Computed values

Compound & Space group & Case & measured & Theory & Remark & Result \\
\hline
PtCo2Ni9 & P4/mmm & at 4 GPa & - & MACE-MPA-0 (machine-learned potential) & - & bulk modulus K 246 GPa \\
cubic BiCuCa & F-43m & - & - & SOGGA & - & bulk modulus K 56 GPa \\
monoclinic YSO & Cm & ordered Cm structure with 82% unlike-atom pairs & - & SevenNet-0 (machine-learned potential) & - & cell volume per atom 18.8 Å3/atom \\
rhombohedral PbCdF6 & R-3 & - & - & HSE & doubtful: it includes the strain energy of another functional's geometry & formation energy from the elements -1.92 eV/atom \\
monoclinic MnAl2Mg2S6 & C2/m & - & - & RS-DDH & - & net spin moment 0.45 μ_B/atom \\
monoclinic ordered Pd4Te0.5Se0.5 & C2 & (001) in-plane biaxial strain of +2% & - & LDA & - & electronic density of states near the Fermi level (within about 0.2 eV) 0.679 states/eV per atom \\
orthorhombic Ni4VNb & Pmmn & - & - & GGA-PBEsol & - & electronic density of states near the Fermi level (within about 0.4 eV) 0.832 states/eV per atom \\
monoclinic Al5AuNi2 & P2 & - & - & r²SCAN & - & electronic density of states near the Fermi level (within about 0.2 eV) 0.290 states/eV per atom \\
hexagonal InGaO3 & P63/mmc & - & - & SOGGA & - & formation energy from the elements -1.79 eV/atom \\
hexagonal SnS2 & P-6m2 & - & SnS2 (P-3m1): band gap 2.2 eV (n-type) & r²SCANh & - & theoretical VBM–CBM gap 1.26 eV \\
VNb3C2N2 & P3m1 & - & - & r²SCAN & - & bulk modulus K 300 GPa \\
monoclinic AuHgNi10 & C2/m & +2.25% shear, axes [010] and [100] & - & GGA-PBEsol & - & net spin moment 0.41 μ_B/atom \\
monoclinic C2H8CdI2N4S2 & P2_1/c & - & volume 15.94 Å³/atom (293 K, diffraction) & SevenNet-l3i5+D3(BJ) (machine-learned potential) & - & cell volume per atom 15.2 Å3/atom \\
hexagonal Ga4ScZr & P6/mmm & - & - & rev-vdW-DF2 & doubtful: it includes the strain energy of another functional's geometry & formation energy from the elements -0.51 eV/atom \\
rhombohedral ordered ZnSe0.5Te0.5 & R3m & - & - & PET-OMat-S (machine-learned potential) & - & cell volume per atom 26.6 Å3/atom \\
orthorhombic ScSi & Pnma & - & - & r²SCAN & - & cell volume per atom 18.1 Å3/atom \\
TiCu2 & Cmcm & +1.5% uniaxial strain along [001] & - & GGA-PBEsol & - & theoretical VBM–CBM gap 0.00 eV \\
monoclinic C2H2Cl4 & P2_1/c & at 1.5 GPa & - & HSE06+D3(BJ) & - & theoretical minimum vertical band gap 6.602 eV \\
trigonal Sc3As2Se & P-3m1 & - & - & MS-B86bl & - & electronic density of states near the Fermi level (within about 0.2 eV) 0.277 states/eV per atom \\
orthorhombic FeNi3 & Pmmm & - & FeNi3 (Pm-3m): saturation moment per atom 1.183 μB (magnetic induction) & WC & - & net spin moment 1.12 μ_B/atom \\
monoclinic Si5Se7 & C2/m & - & - & GGA-PBEsol & doubtful: the average over energy may be far from the value at the Fermi level itself, and can even change the other way & electronic density of states near the Fermi level (within about 0.4 eV) 0.302 states/eV per atom \\
tetragonal ordered Sn0.5Ge0.5Se0.25Te0.75 & I4/mmm & - & - & PET-OMAD-S (machine-learned potential) & - & formation energy from the elements -0.20 eV/atom \\
Fe3PdNi12 & P4/mmm & - & - & GGA-PBEsol & - & net spin moment 1.02 μ_B/atom \\
rhombohedral PdSe & R-3m & using the PtSe cell parameters & - & optB88-vdW & - & electronic density of states near the Fermi level (within about 0.2 eV) 0.624 states/eV per atom; Fermi-surface average of vF 5.712 10⁵ m/s \\
tetragonal HfTe & P4/nmm & (001) in-plane biaxial strain of +3.6% & - & optPBE-vdW & - & electronic density of states near the Fermi level (within about 0.2 eV) 0.655 states/eV per atom; Fermi-surface average of vF 2.906 10⁵ m/s; energy relative to the unstrained structure 37.65 meV per atom; average of the two in-plane principal stresses (tension taken as positive) 6.219 GPa \\
trigonal PbInScI6 & P312 & - & - & GGA-PBEsol & - & theoretical VBM–CBM gap 1.77 eV \\
cubic VO2 & Pa-3 & - & VO2 (P21/c): volume 9.84 Å³/atom (diffraction) & SOGGA11 & - & cell volume per atom 9.2 Å3/atom \\
cubic perovskite CaTlF3 & - & - & - & SevenNet-l3i5 (machine-learned potential) & - & formation energy from the elements -3.08 eV/atom \\
bromoform (CHBr3) & P6_3 & at 3 GPa & - & HSE06+BSE & - & exciton binding energy (lowest direct state) 1.272 eV; E_opt (first bright exciton) 4.025 eV; refractive index n at 589 nm with electron-hole interaction 2.118 \\
tetragonal MgHg2STe2 & I-4m2 & (110) in-plane biaxial strain of +1% & - & GAM & doubtful: the gap is so narrow that the bands may be crossed or inverted & theoretical minimum vertical band gap 0.126 eV \\
rhombohedral CrCl3 & - & - & saturation moment per atom 0.75 μB (rhombohedral low-temperature phase, in a saturating field, 2 K, magnetization) & MS2 & - & net spin moment 0.75 μ_B/atom \\
rhombohedral SnAlCo4Mn2 & R-3m & - & - & RPA@PBEsol & doubtful: it includes the strain energy of another functional's geometry & formation energy from the elements -0.21 eV/atom \\